DFT results

[PET-OMAD-S (machine-learned potential)] ordered ScTe₀.₅Se₀.₅ [#160]: volume per atom = 21.9 Å³ per atom
[SevenNet-0 (machine-learned potential)] CaZnOS [P63mc]: volume per atom = 17.7 Å³ per atom
[PET-MAD-S 1.6 (machine-learned potential)] CdZnFr₂As₂ [#187], 2 + 2 superlattice: volume per atom = 34.4 Å³ per atom
[PET-OMat-S (machine-learned potential)] ordered Sc₀.₅In₀.₅N [#65], 1 + 1 superlattice: volume per atom = 16.0 Å³ per atom
[r²SCAN+rVV10] ordered SnSe₀.₅S₀.₅ [#2], 2 + 2 superlattice: volume per atom = 25.6 Å³ per atom
[rev-vdW-DF2] TiSnSe2S2 [Cm], 1 + 1 superlattice: volume per atom = 23.0 Å³ per atom
[SevenNet-l3i5 (machine-learned potential)] ordered Mo₀.₅W₀.₅N [#187], 2 + 2 superlattice: volume per atom = 10.5 Å³ per atom
[r²SCAN] Ni₂IrCoV₂Si₆ [#7], 2 + 2 superlattice: volume per atom = 13.7 Å³ per atom
[HSE] SnPd₄Ca₂GeSi₂ [#99], 1 + 1 superlattice: volume per atom = 19.0 Å³ per atom
[HSE] GaReSi [#129]: volume per atom = 13.5 Å³ per atom
[MACE-MPA-0 (machine-learned potential)] Cu₃AsSe₂S₂ [#111], 2 + 2 superlattice: volume per atom = 20.4 Å³ per atom
[HSE] zinc-blende CdSe [F-43m]: volume per atom = 29.0 Å³ per atom; vs lab value: CdSe (P63mc): volume = 28.05 Å³/atom (diffraction)
[GGA-PBEsol] Pd4AgAuSn2 [P4/nmm], 2 + 2 superlattice: volume per atom = 16.4 Å³ per atom
[GGA-PBEsol] MoNbAs₂ [#44], 1 + 1 superlattice: volume per atom = 16.5 Å³ per atom
[PET-MAD-S 1.6 (machine-learned potential)] Ca2LiCdGa6 [P-4m2], 1 + 1 superlattice: volume per atom = 20.1 Å³ per atom
[MACE-MPA-0 (machine-learned potential)] hexagonal neodymium oxide: volume per atom = 15.6 Å³ per atom; vs lab value: Nd2O3 (P321): volume = 15.35 Å³/atom (diffraction)
[SevenNet-0 (machine-learned potential)] indium niobate [#18]: volume per atom = 12.7 Å³ per atom; vs lab value: InNbO4 (P2/c): volume = 11.96 Å³/atom (diffraction)
[rev-vdW-DF2] SnPbO2 [Pm], 3 + 3 superlattice: volume per atom = 18.9 Å³ per atom
[GGA-PBEsol] MgAgCaSr [#2], 2 + 2 superlattice: volume per atom = 31.4 Å³ per atom
[PET-OMat-S (machine-learned potential)] MoW3 [Immm]: volume per atom = 16.1 Å³ per atom
[r²SCAN] LaPt4 [I4/mmm]: volume per atom = 19.2 Å³ per atom
[r²SCAN] SnPbSb2O4Cl2 [Amm2]: volume per atom = 18.7 Å³ per atom
[r²SCAN] RuSi₂ [#123]: volume per atom = 14.3 Å³ per atom
[r²SCAN] ordered Ru₂Si₀.₅Ge₀.₅ [#14], 2 + 2 superlattice: volume per atom = 13.4 Å³ per atom